Computed values

Within r²SCAN, cubic Li$_{2}$AuGa (F-43m) (at p = 5 GPa) is found to have a volume of 13.8 Å³/atom. As measured, Li2AuGa (F-43m) at ambient pressure has a volume of 14.81 Å³/atom (diffraction). triclinic Mn$_{2}$SbVO$_{6}$ (P-1) was studied in PBE+U, where its volume equals 14.3 Å³/atom. trigonal YMoSe$_{3}$ (P3m1) ((0001) in-plane biaxial strain of +2.4%) was studied in PBE+D3(BJ), where its volume equals 26.3 Å³/atom. GeSiN2O (Cm) (-1.2% uniaxial strain along [001]) was studied in GGA-PBEsol, where its volume equals 12.7 Å³/atom. Within GGA-PBEsol, tetragonal Gd$_{2}$CuO$_{4}$ (I4/mmm) (ε_[110] = -1%, uniaxial) is found to have a volume of 12.5 Å³/atom. Experimentally, unstrained Gd2CuO4 (I4/mmm) has a volume of 12.85 Å³/atom (diffraction). Within GFN1-xTB (tight binding), trigonal SiGe (P3m1) is found to have a volume of 23.1 Å³/atom. Within PET-MAD-S 1.6 (machine-learned potential), MgZnSSe (R3m) is found to have a volume of 22.8 Å³/atom. Within PET-OMAD-S (machine-learned potential), rhombohedral K$_{5}$Cl$_{3}$Br$_{2}$ (R-3m) is found to have a volume of 32.2 Å³/atom.